DFT results

- ordered Cd0.5Mg0.5Te in I-42d: DFT-PBEsol E_f -0.60 eV/atom
- ordered In0.5Ga0.5Se0.75Te0.25 in P3m1, substitutional Sb on the Se site (site 1 of 3), on 1 of 12 sublattice sites: PBE+D3(BJ) ΔE_sub 1.86 eV
- Cd1 Pb1 S1 Se1 (11-20) in R3m, 6.2 Å thick film: DFT-PBE average nearest-neighbor distance ⟨dNN⟩ 2.634 Å, separation of the film's two opposite outermost atomic planes 4.941 Å, minimum interatomic distance 2.519 Å
- hcp Co (10-10) in P63/mmc, 6.5 Å thick film: DFT-PBE work function φ 4.71 eV [measured: Co (P63/mmc): work function = 5 eV (UPS)]
- ordered Hf0.2Zr0.8N in I4/m: DFT-PBE electronic DOS in a window of about ±0.4 eV centered on the Fermi energy 0.326 states/eV per atom
- Al1 Co2 in P-3m1, neutral Al vacancy, aluminum-rich, 36 atoms/cell: DFT-r2SCAN (remark: doubtful: it includes the strain energy of another functional's geometry) defect formation energy 3.03 eV
- Mn2AlSb, (100) film, about 10 Å thick (on the ordered crystal's own axes), with As for the outermost Sb: DFT-r2SCAN electronic DOS in a window of about ±0.2 eV centered on the Fermi energy 0.597 states/eV per atom, spin polarization near the Fermi level -29.98 %, maximum atom-resolved spin moment 3.716 Bohr magnetons
- Ni1 Pt1 Si2 (010) in Pmn21, 16.2 Å thick film: PW91 work function φ 4.93 eV
- Mg2ZnHgSeTe3 in Pm: B3LYP (remark: doubtful: it includes the strain energy of another functional's geometry) formation energy referenced to the Pm phases of Mg2Hg2SeTe3 and Mg2Zn2SeTe3 6.241 meV per atom
- Al1 As3 Ga1 In1 in Imm2: PET-OMAD-S (machine-learned potential) GH 30.21 GPa, Hill Young's modulus EH 77.82 GPa
- Ga2 La1 (11-20) in P6/mmm, 10.7 Å thick film: DFT (LDA) electronic DOS in a window of about ±0.2 eV centered on the Fermi energy 0.896 states/eV per atom
- wurtzite CdSe in P63mc, (10-10) surface, 18.6 Å film: DFT-r2SCAN conduction band minimum below the vacuum level 4.54 eV [measured: CdSe (P63mc): electron affinity = 4.95 eV (approximate value)]
- Ga4 Ti5 in P63/mcm, neutral Ti vacancy (11-fold site), gallium-rich, 36 atoms/cell: DFT-PBEsol defect formation energy 0.74 eV
- ordered Hf0.5Zr0.5O2 (010) in Pc, 15.1 Å thick film: HSE06@PBE theoretical minimum direct energy gap 5.341 eV
- Mg2ZnO3 in P-3m1, (10-10) surface, 5.2 Å film: DFT-PBEsol theoretical bandgap 1.33 eV
- ordered Ge2.5Si1.5C (11-20) in R3m, 3.6 Å thick film: DFT-PBEsol average nearest-neighbor distance ⟨dNN⟩ 2.042 Å, separation of the film's two opposite outermost atomic planes 3.151 Å, minimum interatomic distance 1.768 Å
- rocksalt LuSe (110), 15.9 Å thick film: PBE+D4 electronic DOS in a window of about ±0.2 eV centered on the Fermi energy 0.608 states/eV per atom
- BiF3 in Pnma, (010) surface, 3.6 Å film: DFT-PBEsol average nearest-neighbor distance ⟨dNN⟩ 2.179 Å, separation of the film's two opposite outermost atomic planes 2.744 Å, minimum interatomic distance 2.175 Å
- FeSi-type RuSi, neutral Si-on-Ru antisite, silicon-rich, 32 atoms/cell: DFT-PBEsol defect formation energy 0.56 eV
- Br1 Cl2 P3 Zn6 in P31m: r²SCAN+D4+SOC (remark: doubtful: the cell and its end members may not have kept one structure) formation energy referenced to the P3m1 phases of Zn2PBr and Zn2PCl -0.177 meV per atom
- t-Te (0001), 8.0 Å thick film: DFT-HSE06 work function φ 4.75 eV [measured: Te (hexagonal, P3121): work function = 4.95 eV]
- Co2CuAl in C2/c: optB86b-vdW electronic DOS in a window of about ±0.2 eV centered on the Fermi energy 1.091 states/eV per atom, spin polarization near the Fermi level -44.14 %, maximum atom-resolved spin moment 1.006 Bohr magnetons
- Au1 Ge2 Pt1 Zn2 in R3m, substitutional Si on the Ge site (next to 1 Au, 3 Pt and 6 Zn), on 1 of 8 sublattice sites: PET-OMat-S (machine-learned potential) ΔE_sub -0.02 eV
- Nb1 Re1 Si1 in P31m, substitutional As on the Si site (6-fold site), on 1 of 9 sublattice sites: DFT-r2SCAN electronic DOS in a window of about ±0.4 eV centered on the Fermi energy 0.444 states/eV per atom